DFT results

In experiments on Sc (P63/mmc), the volume is 24.97 Å³/atom (diffraction).
Q: What does r²SCAN give for hcp Sc (P63/mmc)?
A: The mean atomic volume is 25.0 A^3/atom.